We ran DFT (PBEsol) on trigonal BaCrPO6 [P312] and found that its minimum optical phonon frequency ω_min at the Γ point (imaginary modes negative) is 97.18 cm^-1.

When tetragonal RbNa2TcO4 [I-4] is calculated with HSE06 hybrid DFT, the computed VBM–CBM gap is 2.30 eV.

In the lab, GaPO4 (P3121) shows a band gap of 7.1 eV. When monoclinic gallium phosphate [C2/m] is calculated with DFT (PBEsol), the computed VBM–CBM gap is 3.10 eV.

When tetragonal SrCu2O2 [I4_1/amd] (under biaxial strain of +2% in the (100) plane) is calculated with r2SCAN meta-GGA, the volume is 15.0 A^3/atom.

When trigonal SiP2O6F2 [P-3] (under biaxial strain of +1.5% in the (0001) plane) is calculated with GLLB-SC, the computed direct gap Eg,dir is 10.67 eV.

We ran r2SCAN+D3(BJ) on trigonal W3VS6Se2 [P3m1] (at a pressure of 2 GPa) and found that its computed VBM–CBM gap is 0.00 eV.

When Bi2SO6 [Cmce] is calculated with HSE06 hybrid DFT (remark: doubtful: the result may have an error that comes from the set-up or the analysis), the absorption edge at α = 10 μm⁻¹ is 3.003 eV.

When unstrained CdSiAs2 (I-42d) is measured, the band gap is 1.52 eV. When chalcopyrite CdSiAs2 [I-42d] (-1% uniaxial strain along [001]) is calculated with GLLB-SC, the computed VBM–CBM gap is 1.30 eV.

When ZnInGaSe3Te [P1] (P1 order with 50% unlike pairs) is calculated with DFT (PBEsol), the heat of formation is -0.51 eV/atom.

When hexagonal FeCoGa [P6_3/mmc] is calculated with EV93, the magnetization M is 1.12 μB per atom.

When rhombohedral In2Ga2PSb3 [R-3m] is calculated with DFT-LDA (remark: doubtful), the DOS near EF (about ±0.2 eV) is 0.503 states/eV per atom.

We ran r2SCAN+rVV10 on trigonal Nb4Mo3Ru2 [P-3m1] and found that its volume is 16.0 A^3/atom.

We ran DFT-LDA on monoclinic C22H14N2 [P2_1/c] (at a pressure of 1 GPa) and found that its CBM effective mass is 1.40 m0.

When monoclinic CoPt2PdSi4 [Pm] is calculated with PET-OMat-S (machine-learned potential), the Hill-averaged shear modulus GH is 68.46 GPa, the polycrystalline Young's modulus (Hill) is 181.2 GPa, the Poisson's ratio from the Hill-averaged bulk and shear moduli is 0.323, the longitudinal sound speed in the polycrystalline material is 5.202 km/s, the shear sound speed (polycrystalline) is 2.659 km/s and the ΘD (elastic) is 365.2 K.

When orthorhombic CdSn2S3 [Cmmm] is calculated with rev-vdW-DF2, the volume is 23.1 A^3/atom.

We ran HSE06 hybrid DFT on trigonal InAl3P3As [P3m1] and found that its bulk modulus is 81 GPa.

In experiments on ZnSiO3 (ilmenite), the bulk modulus is 216 GPa (K' assumed 4, static compression XRD). When rhombohedral zinc metasilicate [R-3c] is calculated with rigid-ion Morse (force field), the bulk modulus is 251 GPa.

When CoNi2Cu5 [C2/m] is calculated with SCAN, the magnetization M is 0.30 μB per atom.

When Fe12Si5 [R32] is calculated with EV93, the magnetization M is 1.49 μB per atom.

When Fe2Co2Cu5Au3 [Cm] (-1.5% biaxial strain in the (001) plane, other dimensions held) is calculated with HSE12s, the DOS near EF (about ±0.4 eV) is 0.234 states/eV per atom, the spin polarisation of the electronic states near the Fermi level is -8.81 % and the maximum site-projected spin moment is 3.497 μB.

In experiments on InBi (P4/nmm), the volume is 29.88 Å³/atom (diffraction). When hexagonal indium bismuthide [P-6m2] is calculated with HSE06 hybrid DFT (remark: doubtful: it relaxed to a cell whose proportions differ from the given one's by over 8%), the volume is 29.2 A^3/atom.

When rhombohedral MgLaPd2 [R-3m] is calculated with DFT-LDA, the computed VBM–CBM gap is 0.00 eV.

We ran r2SCAN+rVV10 on Ge2Si3C7 [Amm2] (at 3 GPa) and found that its computed VBM–CBM gap is 0.00 eV.

We ran DFT (PBEsol) on triclinic NaSbV4O12 [P-1] (under biaxial strain of +1% in the (001) plane) and found that its longest Sb–neighbour distance in the first coordination sphere is 2.279 Å and its strain along the (001) plane normal is -0.358 %.